Compound & Space group & Case & expt. & Method & Remark & Result \\
\hline
silver metaborate (AgBO2) & No. 122 & P at the O position (PO), 1/16 substitution & - & PBEsol & doubtful: the moment doesn't fit the electron count, so bands are partly filled on this k-mesh & calculated width of the largest electronic gap close to EF 0.955 eV; calculated E_LUMO − E_HOMO 0.000 eV \\
anatase titanium dioxide & No. 141 & - & band gap = 3.26 eV (anatase) & DD-RSH-CAM & - & calculated width of the largest electronic gap close to EF 4.645 eV; calculated E_LUMO − E_HOMO 4.645 eV \\
stannite Cu2CdSnTe4 & - & Ga at the Cd position (GaCd), 1/4 substitution & - & HSE06 & - & calculated width of the largest electronic gap close to EF 0.306 eV; calculated E_LUMO − E_HOMO 0.000 eV \\
HfSn3S3Se5 & No. 156 & - & - & r2SCAN+D3(BJ) & - & calculated width of the largest electronic gap close to EF 0.790 eV; calculated E_LUMO − E_HOMO 0.790 eV \\
barium metaniobate (BaNb2O6) & No. 55 & Ge at the O position (GeO) (site 2 of 3), 1/24 substitution & undoped BaNb2O6 (C2221): band gap = 3.84 eV (powder, diffuse reflectance) & HSE06 & - & calculated width of the largest electronic gap close to EF 2.401 eV; calculated E_LUMO − E_HOMO 1.424 eV \\
ordered Mg0.5Cd0.5Se0.75Te0.25 & No. 8 & neutral missing Cd atom (VCd) (next to 2 Se and 2 Te), 32 atoms/cell & - & HSE06 & - & calculated width of the largest electronic gap close to EF 1.918 eV; calculated E_LUMO − E_HOMO 1.918 eV \\
Cu3Nb2O8 & No. 2 & Ti at the Nb position (TiNb), 1/4 substitution & Cu3Nb2O8 (P-1): band gap = 2.5 eV (film, 145 nm, 295 K, UV-vis absorption edge) & HISS & not the ground state; doubtful & calculated width of the largest electronic gap close to EF 2.088 eV \\
Ba2TiSe4 & No. 11 & neutral interstitial O atom (O_i), 28 atoms/cell & - & HSE06 & - & calculated width of the largest electronic gap close to EF 2.772 eV; calculated E_LUMO − E_HOMO 2.772 eV \\
HfSnS2Se2 & No. 12 & - & - & r2SCANh & - & calculated width of the largest electronic gap close to EF 1.496 eV; calculated E_LUMO − E_HOMO 1.496 eV \\
Ga5AlSb6 & No. 25 & - & - & HSE06 & - & calculated width of the largest electronic gap close to EF 0.987 eV; calculated E_LUMO − E_HOMO 0.987 eV \\
TiCl2 & - & sheet & - & HSE06 & - & calculated width of the largest electronic gap close to EF 1.506 eV; calculated E_LUMO − E_HOMO 1.506 eV \\
ordered Mg0.375Cd0.25Zn0.375O & No. 156 & neutral missing Zn atom (VZn) (site 2 of 3), 48 atoms/cell & - & DD-r2SCANH & - & calculated width of the largest electronic gap close to EF 0.899 eV; calculated E_LUMO − E_HOMO 0.283 eV; maximum atom-resolved spin moment 0.575 Bohr magnetons \\
beryllium oxide (BeO) & No. 223 & N at the O position (NO), 1/24 substitution & undoped BeO (P63mc): band gap = 10.6 eV & HSE06 & - & calculated width of the largest electronic gap close to EF 3.116 eV; calculated E_LUMO − E_HOMO 2.893 eV; M_tot per cell 1 Bohr magnetons; maximum atom-resolved spin moment 0.502 Bohr magnetons \\
InGaAlAs3 & No. 5 & neutral missing Al atom (VAl) (site 2 of 2), 36 atoms/cell & - & HSE06 & - & calculated width of the largest electronic gap close to EF 1.028 eV; calculated E_LUMO − E_HOMO 0.000 eV \\
Cd3Hg3S2Te4 & Pm & neutral Te vacancy (site 2 of 4), 24-atom cell & - & HISS & - & calculated width of the largest electronic gap close to EF 0.981 eV; calculated E_LUMO − E_HOMO 0.981 eV \\
ZnTe & P6422 & Sc substituting for Zn, 1 in 12 & undoped ZnTe (F-43m): band gap = 2.3 eV (bulk) & r2SCAN & doubtful: the moment doesn't fit the electron count, so bands are partly filled on this k-mesh & calculated width of the largest electronic gap close to EF 1.067 eV; calculated E_LUMO − E_HOMO 0.000 eV \\
CuGa4AlTe8 & No. 111 & Si at the Ga position (SiGa), 1/8 substitution & - & TM & - & calculated width of the largest electronic gap close to EF 0.251 eV; calculated E_LUMO − E_HOMO 0.000 eV \\
Sc3Ga2Al3P8 & Cmm2 & - & - & PBE0 & - & calculated width of the largest electronic gap close to EF 2.365 eV; calculated E_LUMO − E_HOMO 2.365 eV \\
InGa6As7 & Imm2 & Si substituting for As (site 4 of 4), 1 in 14 & - & HSE06 & - & calculated width of the largest electronic gap close to EF 0.987 eV; calculated E_LUMO − E_HOMO 0.000 eV \\
tetragonal barium peroxide & - & Si at the O position (SiO), 1/16 substitution & - & DD-RSH-CAM & doubtful & calculated width of the largest electronic gap close to EF 2.866 eV \\
δ-GaSe & P63mc & Bi substituting for Se (site 3 of 4), 1 in 24 & GaSe (P63mc): band gap = 3.0 eV (film, 2 layers, 77 K, scanning tunnelling spectroscopy) & LDA & doubtful & calculated width of the largest electronic gap close to EF 0.237 eV \\
In4Ga2P5As & No. 6 & - & - & vdW-DF-cx & - & calculated width of the largest electronic gap close to EF 0.570 eV; calculated E_LUMO − E_HOMO 0.570 eV \\
Sr4FeSbO8 & No. 65 & N at the O position (NO) (next to 1 Fe), 1/16 substitution & - & HSE06 & not the ground state & calculated width of the largest electronic gap close to EF 2.706 eV; calculated E_LUMO − E_HOMO 2.706 eV; M_tot per cell 9 Bohr magnetons; maximum atom-resolved spin moment 4.129 Bohr magnetons \\
ordered GaP0.8Sb0.2 & No. 8 & neutral Sb-on-P antisite defect (SbP) (site 4 of 4), 30 atoms/cell & - & r2SCAN+D3(BJ) & - & calculated width of the largest electronic gap close to EF 0.242 eV; calculated E_LUMO − E_HOMO 0.242 eV \\